Ge1 O8 Si1 Zr2 (I-4m2) was studied in SCAN+rVV10, where its volume per atom equals 11.3 Å³/atom.
Within r2SCAN, Al1 Ba2 O4 (I4/mmm) is found to have a volume per atom of 14.6 Å³/atom.
Within PBEsol, Al1 Ga2 In3 N3 Sb3 (P31m) is found to have a volume per atom of 21.4 Å³/atom.
Within r2SCAN+rVV10, Nb1 S2 Se6 Sn3 (P2/m) is found to have a volume per atom of 25.0 Å³/atom.
Within BEEF-vdW, Co4 La3 Lu1 Sn2 (Amm2) (at 4.5 GPa) is found to have a volume per atom of 20.6 Å³/atom.
Within rSCAN, Cu1 Pd2 Sn1 (Fm-3m) (at 4 GPa) is found to have a volume per atom of 15.0 Å³/atom.
Al1 Cr2 O6 Sb1 (R3) was studied in r2SCAN+rVV10, where its volume per atom equals 10.4 Å³/atom.
zinc orthosilicate (I4/mmm) was studied in MACE-MPA-0 (machine-learned potential), where its volume per atom equals 9.5 Å³/atom. Experimentally, Zn2SiO4 (R-3) has a volume of 12.52 Å³/atom (diffraction).
Fe5 In1 S8 (C2/m) was studied in PBEsol, where its volume per atom equals 14.7 Å³/atom.
Within r2SCAN+D4+SOC, Hg2 S7 Zn5 (I-4m2) (-3% biaxial strain in the (001) plane) is found to have a volume per atom of 20.4 Å³/atom.
Within PBEsol, Cd1 Pb3 S3 Se1 (R3m) is found to have a volume per atom of 24.7 Å³/atom.
Ag1 Fe2 Ti3 (P4/mmm) was studied in r2SCAN, where its volume per atom equals 14.2 Å³/atom.
Ag3 Nb1 Zn2 (P4/mmm) was studied in PBEsol, where its volume per atom equals 15.7 Å³/atom.
Within r2SCAN, Ni3 Pt3 Ti2 (Pmmm) (+0.5% uniaxial strain along [010]) is found to have a volume per atom of 13.4 Å³/atom.
Co1 Fe1 Ni1 Pd1 (P2/m) was studied in SevenNet-0 (machine-learned potential), where its volume per atom equals 12.2 Å³/atom.
CsTaCl3 (P63/mmc) was studied in PET-OMat-S (machine-learned potential), where its volume per atom equals 28.8 Å³/atom.